cubic Ni6IrCu (Fm-3m, cubic) | DFT-r2SCAN | volume 11.2 Å³ per atom
olivine-type Ca2SnS4 | r2SCAN+rVV10 | volume 26.4 Å³ per atom
rhombohedral Cd4Ta3SbO14 (R-3m, rhombohedral) | DFT-r2SCAN | volume 12.7 Å³ per atom
BaSc5Ru4 (P4/nmm) | DFT-PBEsol | volume 22.3 Å³ per atom
W2CoSn (I4/mmm) | DFT-r2SCAN | volume 16.9 Å³ per atom
monoclinic Zr3PbSnC2 (P2/m, monoclinic) | DFT-r2SCAN | volume 18.1 Å³ per atom
monoclinic Ir5ZnAl3Si (C2/m, monoclinic) | DFT-r2SCAN | volume 13.3 Å³ per atom
orthorhombic CuAsTe (Pnma, orthorhombic) | DFT-r2SCAN | volume 24.7 Å³ per atom
Mo4PtGaN2 (P2/m) | DFT-r2SCAN | volume 12.7 Å³ per atom
orthorhombic Ni2B (Cmce, orthorhombic) | DFT-r2SCAN | volume 9.0 Å³ per atom [measured: Ni2B (I4/mcm): volume = 8.82 Å³/atom (diffraction)]
monoclinic Ti12O25 (C2/m, monoclinic) | DFT-r2SCAN | volume 11.6 Å³ per atom
rhombohedral In3Te4Se (R-3m, rhombohedral) | r2SCAN+rVV10 | volume 29.3 Å³ per atom
monoclinic VW4MnZn6Al12 (Pm, monoclinic) | vdW-DF-cx | volume 14.4 Å³ per atom
monoclinic ordered Hf0.5Zr0.5I4 (P2, monoclinic) | DFT-r2SCAN | volume 44.2 Å³ per atom
B2 PdAl (Pm-3m, cubic) | DFT-r2SCAN | volume 14.2 Å³ per atom
triclinic Ba16AgHf3O24 (P-1, triclinic) | r2SCAN0 | volume 18.0 Å³ per atom
monoclinic BiSiAsO5 (P2_1, monoclinic) | DFT-r2SCAN | volume 16.7 Å³ per atom
monoclinic LiY2CuSe4 (P2/m, monoclinic) | DFT-r2SCAN | volume 23.2 Å³ per atom
hexagonal InTa7Mo2N10 (P-6m2, hexagonal) | r2SCAN+rVV10 | volume 11.0 Å³ per atom
orthorhombic PtGeO4 (Cmmm, orthorhombic) | DFT-r2SCAN | volume 10.1 Å³ per atom
monoclinic La2MgNiO6 (C2/m, monoclinic) | r2SCAN+U | volume 11.4 Å³ per atom
Pb2Pa2O7 (Fd-3m) | r2SCAN+rVV10 | volume 16.8 Å³ per atom
KNi3SbO6 (C2/m) | r2SCAN+U | volume 12.0 Å³ per atom
LuAsO4 (Cmcm) | DFT-r2SCAN | volume 13.9 Å³ per atom [measured: LuAsO4 (I41/amd): volume = 12.53 Å³/atom (diffraction)]
Cs2GeCl4 (Fmm2) | r2SCAN+rVV10 | volume 33.9 Å³ per atom
triclinic Ag32O16N15HS8 (P1, triclinic) | r2SCANh | volume 15.1 Å³ per atom
tetragonal Ni5Ir10Au3 (P4/mmm, tetragonal) | DFT-r2SCAN | volume 13.8 Å³ per atom
tetragonal Be15Tl2Ge15P32 (P-4, tetragonal) | r2SCANh | volume 17.9 Å³ per atom
La2HgTiO6 (P21/c) | DFT-r2SCAN | volume 13.8 Å³ per atom
tetragonal NaHf20Al5Te10 (P4/m, tetragonal) | r2SCAN+rVV10 | volume 24.3 Å³ per atom
Ta2NbO7F (Cm) | DFT-r2SCAN | volume 14.4 Å³ per atom
tetragonal Rb4CrSe4 (P4_2/nmc, tetragonal) | r2SCAN+rVV10 | volume 35.3 Å³ per atom